First-principles data

formula; symmetry; case; experiment; method; remark; result
TaW4MoAs6; P3m1; -0.8% uniaxial strain along [0001]; -; r2SCAN; -; mean atomic volume 18 Å³ per atom
Sn₂S; P6₃/mmc; -; -; LDA; -; ΔH_f -0.3 eV atom⁻¹
Sc₅Co₄In; P4/mmm; -; -; BLYP+SOC; doubtful; density of states N(E) averaged over approximately E_F ± 0.2 eV 0.481 states/eV per atom
PbZn₄S₅; I4/mmm; -; -; LDA; -; density of states N(E) averaged over approximately E_F ± 0.2 eV 0.131 states/eV per atom
Cs2NiBrCl5; I4mm; -1.2% biaxial strain in the (001) plane; -; sX-LDA; -; electron effective mass 1.08 m_e
ZrP2O6H2; P-3m1; +0.8% biaxial strain in the (0001) plane; unstrained ZrP2O6H2 (P-3m1): volume = 12.89 Å³/atom (diffraction); rev-vdW-DF2; -; mean atomic volume 13 Å³ per atom
PtCu₂Al₃; P3̄m1; -; -; PBEsol; -; bulk elastic modulus 156 GPa
Hg₃Zn₃SeTe₅; P3m1; -; -; PET-MAD-S 1.6 (machine-learned potential); without LO-TO splitting; maximum zone-center phonon frequency (no LO-TO splitting) 215 cm^-1
ScSb; P6₃/mmc; -; ScSb (Fm-3m): bulk modulus = 58 GPa (powder, synchrotron X-ray diffraction under pressure); PET-OMat-S (machine-learned potential); -; bulk elastic modulus 64 GPa
Co₄Ga₃Ge; P4/mmm; -; -; PBEsol; -; mean atomic volume 12 Å³ per atom
SrAgCl₆; R3̄m; -; -; PBEsol; -; ΔH_f -1.0 eV atom⁻¹
TiNbMoAl₂; P1̄; -; -; PET-OMAD-S (machine-learned potential); -; mean atomic volume 16 Å³ per atom
Mo3Al2C; P4132; +3% biaxial strain in the (110) plane, other dimensions held; -; r2SCAN; -; "density of states N(E) averaged over approximately E_F ± 0.4 eV 0.634 states/eV per atom; strain energy E_s 34.47 meV atom⁻¹; average in-plane stress (tensile positive) 12.94 GPa"
ε-Ti₂N; -; -; volume = 12.37 Å³/atom (diffraction); PET-OMAD-S (machine-learned potential); -; mean atomic volume 12 Å³ per atom
Sn₂Zn₂SeTe₃; P3m1; -; -; r²SCAN+rVV10; -; mean atomic volume 35 Å³ per atom
Sc4AgZn2Al; C2/m; C2/m order; -; BEEF-vdW; doubtful: it includes the strain energy of another functional's geometry; energy relative to the R3̄m ordering 0.143 meV atom⁻¹